Calculations on Li4MnTe3O12 (space group P2) with PBE+U yield a lattice constant a of 5.009 Å, a lattice constant b of 8.844 Å, a lattice constant c of 5.149 Å and a β of the conventional cell of 93.30 °.
With PBE+D3(BJ), we obtain for TaMoSe4 (space group Pmmn) (+3% biaxial strain in the (010) plane) a lattice constant a of 3.453 Å, a lattice constant b of 12.41 Å, a lattice constant c of 5.995 Å, a density of 7.664 g/cm³, a mean distance to the nearest neighbour of 2.570 Å and a shortest distance from Mo to its first shell of neighbours of 2.565 Å.
Calculations on Sn3Te2 (space group P21/m, #11) with PBE yield a lattice constant a of 8.758 Å, a lattice constant b of 4.025 Å, a lattice constant c of 9.685 Å, a density of 6.109 g/cm³, a mean distance to the nearest neighbour of 3.091 Å and a β of the conventional cell of 103.2 °.
With PBE, we obtain for AlInO3 (space group P63/mmc, #194) a lattice constant a of 3.286 Å, a lattice constant c of 12.03 Å, a density of 5.603 g/cm³ and a mean distance to the nearest neighbour of 1.958 Å.
Calculations on RhRu3Mo2W2 (space group Pm, #6) (ε_[100] = -2.4%, uniaxial) with r2SCAN yield a lattice constant a of 6.374 Å, a lattice constant b of 2.789 Å, a lattice constant c of 6.576 Å, a density of 13.75 g/cm³, a mean distance to the nearest neighbour of 2.682 Å and a shortest distance from Mo to its first shell of neighbours of 2.671 Å.
With PBE, we obtain for SrBaOSe (space group P4/mmm, #123) (P = 4 GPa) a lattice constant a of 4.089 Å, a lattice constant c of 6.130 Å, a density of 5.182 g/cm³, a mean distance to the nearest neighbour of 2.892 Å, a shortest distance from O to its first shell of neighbours of 2.892 Å and a longest distance from O to its first shell of neighbours of 3.065 Å.
Calculations on SbGaSe2Te (space group Cm) (+3.6% uniaxial strain along [001]) with PBE+D3(BJ) (remark: doubtful) yield a lattice constant a of 18.47 Å, a shortest distance from Ga to its first shell of neighbours of 2.603 Å and a longest distance from Ga to its first shell of neighbours of 2.921 Å.
Calculations on TiO2 (space group P3221) (+0.8% biaxial strain in the (0001) plane) with PBE yield a lattice constant a of 5.802 Å, a lattice constant c of 6.257 Å, a density of 2.181 g/cm³, a mean distance to the nearest neighbour of 1.824 Å, a shortest distance from Ti to its first shell of neighbours of 1.824 Å and a longest distance from Ti to its first shell of neighbours of 1.824 Å. Experiment gives unstrained TiO2 (rutile, P42/mnm) a density of 4.26 g/cm³ (specific gravity).
With PBEsol, we obtain for ZnCdMg2S4 (space group Pm, #6) (+0.75% equibiaxial strain in (010)) a lattice constant a of 6.925 Å, a lattice constant b of 3.942 Å, a lattice constant c of 6.965 Å, a density of 3.290 g/cm³, a mean distance to the nearest neighbour of 2.399 Å and a shortest distance from Zn to its first shell of neighbours of 2.344 Å.
With PBEsol, we obtain for MnCdTe2 (space group Cm, #8) (ε_[010] = +0.75%, uniaxial) a lattice constant a of 7.647 Å, a lattice constant b of 4.534 Å, a lattice constant c of 7.688 Å, a density of 5.570 g/cm³, a mean distance to the nearest neighbour of 2.698 Å and a shortest distance from Cd to its first shell of neighbours of 2.781 Å.
Calculations on SnInCo3S2 (space group R-3m, #166) with PBE yield a lattice constant a of 5.304 Å, a lattice constant c of 13.63 Å, a density of 7.120 g/cm³, a mean distance to the nearest neighbour of 2.317 Å, a shortest distance from Sn to its first shell of neighbours of 2.652 Å and a longest distance from Sn to its first shell of neighbours of 2.652 Å. Experimentally, SnInCo3S2 (R-3m) has a = 5.319 Å (rhombohedral).
Calculations on B2 thallium(I) chloride with r2SCAN yield a lattice constant a of 3.835 Å, a density of 7.059 g/cm³ and a mean distance to the nearest neighbour of 3.321 Å. As measured, TlCl (Pm-3m) has a = 3.834 Å (CsCl type, 298 K) and a density of 7 g/cm³ (288 to 298 K).
Calculations on IrMn (space group P4/mmm) (-1.2% biaxial strain in the (001) plane) with PBEsol yield a lattice constant a of 2.632 Å, a lattice constant c of 3.608 Å, a density of 16.42 g/cm³, a mean distance to the nearest neighbour of 2.592 Å, a shortest distance from Ir to its first shell of neighbours of 2.592 Å and a longest distance from Ir to its first shell of neighbours of 2.632 Å. In experiments on unstrained IrMn (P4/mmm), a = 2.726, c = 3.643 Å (diffraction).
With PBE, we obtain for NbVO4 (space group Pmmm, #47) (↑↓↑↓ spin stacking of (001) planes) a lattice constant a of 2.961 Å, a lattice constant b of 6.693 Å, a lattice constant c of 6.776 Å, a density of 5.139 g/cm³ and a mean distance to the nearest neighbour of 1.990 Å.
With r2SCAN, we obtain for SnAgAu2 (space group P-6m2, #187) a lattice constant a of 4.259 Å, a lattice constant c of 5.547 Å, a density of 11.82 g/cm³, a mean distance to the nearest neighbour of 2.780 Å, a shortest distance from Sn to its first shell of neighbours of 2.832 Å and a longest distance from Sn to its first shell of neighbours of 2.832 Å.
Calculations on BaLaCo2O6 (space group P4/mmm) (spins alternating (001) planes) with PBEsol yield a lattice constant a of 3.788 Å, a lattice constant c of 7.860 Å, a density of 7.216 g/cm³ and a mean distance to the nearest neighbour of 2.063 Å. In the lab, BaLaCo2O6 (P4/mmm) shows a = 3.9, c = 7.716 Å (X-ray powder diffraction).
Calculations on V5Si2C (space group I4/mcm) with PBE yield a lattice constant a of 9.175 Å and a lattice constant c of 4.527 Å.
With PBE+U, we obtain for VCaKO4 (space group Cmcm, #63) a lattice constant a of 5.941 Å, a lattice constant b of 9.764 Å and a lattice constant c of 7.628 Å.
Calculations on Ga2CO (space group P3m1, #156) (P = 2.5 GPa) with PBE yield a lattice constant a of 3.320 Å, a lattice constant c of 5.273 Å, a density of 5.524 g/cm³, a mean distance to the nearest neighbour of 1.980 Å, a shortest distance from Ga to its first shell of neighbours of 1.947 Å and a longest distance from Ga to its first shell of neighbours of 2.134 Å.
With PBE, we obtain for Co5TmSb (space group Pnma, #62) a lattice constant a of 8.058 Å, a lattice constant b of 4.797 Å and a lattice constant c of 10.24 Å.
Calculations on LiNiF3 (space group R-3) with PBE+U yield a lattice constant a of 5.128 Å and a lattice constant c of 14.04 Å.
Calculations on Mn3Er2As4 (space group P21/c, #14) with PBE yield a lattice constant a of 6.877 Å, a lattice constant b of 7.003 Å, a lattice constant c of 7.281 Å and a β of the conventional cell of 112.8 °.
With rev-vdW-DF2, we obtain for MoWS3Te (space group P3m1, #156) a lattice constant a of 3.253 Å, a lattice constant c of 12.80 Å, a density of 7.126 g/cm³ and a mean distance to the nearest neighbour of 2.472 Å.
With PBE, we obtain for Hf2Co3Al (space group P63/mmc) a lattice constant a of 5.066 Å and a lattice constant c of 7.646 Å.